{"formula": "orthorhombic Ge₂SSe", "sg": "#26", "case": "ε_biax = +1.5% in the (001) plane", "xc": "rev-vdW-DF2", "average volume per atom [A^3/atom]": 22.7}
{"formula": "orthorhombic gallium aluminum arsenide (Ga₃AlAs₄)", "sg": "#25", "case": "+3% [100] uniaxial strain", "xc": "GGA-PBE", "elastic strain energy [meV atom⁻¹]": 6.316, "axial stress under uniaxial loading (tensile positive) [GPa]": 2.829}
{"formula": "tetragonal zinc tin oxide (ZnSnO₂)", "sg": "#99", "case": "external pressure of 3 GPa", "xc": "rev-vdW-DF2", "average volume per atom [A^3/atom]": 15.4}
{"formula": "orthorhombic Ag-Cu-In compound Ag₃CuIn₈", "sg": "#21", "xc": "LAK", "density of states N(E) averaged over approximately EF ± 0.4 eV [states/eV per atom]": 0.336}
{"formula": "rhombohedral sodium gold bromide (NaAuBr₂)", "sg": "#166", "case": "external pressure of 1 GPa", "xc": "HSE06@PBE", "computed band-gap energy [eV]": 1.91}
{"formula": "cubic barium iron tantalum oxide (Ba₂FeTaO₆)", "sg": "#225", "xc": "GGA-PBEsol", "maximum site-projected spin moment [μB]": 3.951}
{"formula": "8H-SiC", "sg": "#186", "case": "+3% biaxial strain in (101̄0), no Poisson relaxation", "xc": "GGA-PBEsol", "mean distance to the closest neighbouring atom [Å]": 1.907, "d_min(Si–first shell) [Å]": 1.906, "maximum distance from Si to its first-shell neighbors [Å]": 1.946}
{"formula": "cubic Ru", "sg": "#225", "xc": "GGA-PBE", "average volume per atom [A^3/atom]": 13.8, "expt.": "Ru (P63/mmc): volume 13.57 Å³/atom (diffraction)"}
{"formula": "trigonal lanthanum ytterbium aluminum oxide (LaYbAl₂O₆)", "sg": "#164", "case": "external pressure of 10 GPa", "xc": "HSE", "remark": "4f levels left out", "computed band-gap energy [eV]": 5.47}
{"formula": "Ti3Pt3GeSi2", "sg": "P-6", "xc": "GGA-PBEsol", "density [g/cm3]": 10.66, "mean distance to the closest neighbouring atom [Å]": 2.496, "lattice constant a [Å]": 6.430, "lattice parameter c [Å]": 3.731, "Pt-site bond length averaged over the 12 nearest neighbours [Å]": 2.761}
{"formula": "tetragonal La₃Ti₂N₃O₄", "sg": "#119", "case": "ε_biax = -1.5% in the (001) plane", "xc": "GGA-PBEsol", "out-of-plane strain normal to (001) [%]": 1.433}
{"formula": "orthorhombic sodium copper bromide (NaCu₂Br₃)", "sg": "#63", "xc": "AM05", "formation energy [eV atom⁻¹]": -0.67}
{"formula": "willemite-II Si₃N₄", "xc": "SCAN", "remark": "doubtful: it includes the strain energy of another functional's geometry", "formation energy [eV atom⁻¹]": -1.15, "expt.": "Si3N4 (P63): formation enthalpy -828 kJ/mol, or -1.226 eV/atom (powder, 298.15 K, fluorine combustion calorimetry)"}
{"formula": "trigonal Hf₃Si₃C₄Ge₂", "sg": "#156", "xc": "LDA", "remark": "doubtful: it includes the strain energy of another functional's geometry", "formation energy [eV atom⁻¹]": 0.04}
{"formula": "orthorhombic hafnium platinum germanide (HfPtGe₂)", "sg": "#31", "xc": "GGA-PBEsol", "density of states N(E) averaged over approximately EF ± 0.2 eV [states/eV per atom]": 0.379}
{"formula": "As₄Se₄BrClI₂", "case": "freestanding sheet, uniaxial Δa/a0 = +0.75%, with a the shortest lattice vector", "xc": "GGA-PBEsol", "remark": "doubtful: the k-points may have missed a band edge, or a crossing of bands", "CBM depth below vacuum [eV]": 4.16}